DFT results

## Nb1 Re1 S4, sheet, in-plane εxx = εyy = +4.8%
HSE06@PBE results
computed band gap: 0.96 eV

## bcc Fe (space group Im-3m)
PBE results
volume: 11.6 Å³/atom
experiment: volume 11.84 Å³/atom (diffraction)

## La1 O6 Rb1 Sr1 Te1 (space group F4̄3m)
HSE06@PBE results
computed smallest direct gap: 4.878 eV

## Li2 O2 Ta1 (space group P3̄m1)
vdW-DF-cx results
density of states within about 0.2 eV of the Fermi level: 0.178 states/eV per atom

## cubic antiperovskite lithium oxychloride
HSE06@PBE results
computed band gap: 6.49 eV

## ordered Zr₀.₂₅Ti₀.₇₅Si (space group Pm)
r²SCAN results
formation energy: -0.82 eV/atom

## S1 Se2 Zn3 (space group P3m1), +0.5% [11̄00] uniaxial strain
HSE06@PBE results
computed smallest direct gap: 2.465 eV

## WMoS4 (space group P-3m1), +1% biaxial strain in the (0001) plane
PBE+D3(BJ) results
strain normal to the (0001) plane: -0.321 %

## tin carbide (space group R3̄m)
PBE results
volume: 17.4 Å³/atom

## Cd2 Mg1 S3 (space group P3m1), (0001) biaxial strain, ε = +1.2%
PBEsol results
strain normal to the (0001) plane: -1.076 %

## Ta2O5 (space group Cmmm), -0.5% biaxial strain in the (010) plane
PET-MAD-S 1.6 (machine-learned potential) results
volume: 13.7 Å³/atom
experiment: unstrained Ta2O5 (Pmmm): volume 12.73 Å³/atom (diffraction)

## Al1 As1 Ga1 Sb1 (space group P3m1), +3.6% shear deformation between [11̄00] and [0001]
PBEsol results
lowest optical phonon at the zone centre (negative if imaginary): 45.47 cm⁻¹

## Al1 In1 N4 Sc2 (space group R3̄m), (0001) biaxial strain, ε = +1.2%
PBEsol results
hole mass (harmonic mean over directions): 0.643 m_e
energy relative to the unstrained cell: 4.473 meV/atom
mean in-plane stress, positive in tension: 5.628 GPa

## ordered Ge₀.₅Si₀.₅O₂ (space group Cmmm), +2% (100) biaxial strain, out-of-plane dimension fixed
PBEsol results
mean distance to the nearest neighbour: 1.825 Å
shortest distance from Si to its first shell of neighbours: 1.806 Å
longest distance from Si to its first shell of neighbours: 1.830 Å

## As1 Au1 Cs2 I6 (space group P4/mmm)
LDA results
remark: doubtful: it includes the strain energy of another functional's geometry
formation energy: -0.99 eV/atom

## cupric oxide (space group P4₂/mmc)
PBE+D3(BJ) results
density of states within about 0.2 eV of the Fermi level: 0.564 states/eV per atom
mean Fermi velocity: 2.920 10⁵ m/s
shear modulus (Hill average): 21.63 GPa
Young's modulus (Hill average): 61.97 GPa
elastic constant C11: 211.3 GPa
elastic constant C12: 79.31 GPa
experiment: CuO (C2/c): shear modulus 47 GPa (polycrystal, measured elastic data extrapolated to full density), Young's modulus 125 GPa (polycrystal, measured elastic data extrapolated to full density)